formula  space group  system  method  result  observed
SnC2N2S2  P-1  -  LAK  computed energy gap 2.72 eV  optical gap 3.37 eV (powder, diffuse reflectance)
ordered SnSe0.75Te0.25  -  free-standing 2D crystal, in-plane ε_xx = ε_yy = +0.75%  SCAN+rVV10  electron affinity χ 3.37 eV  -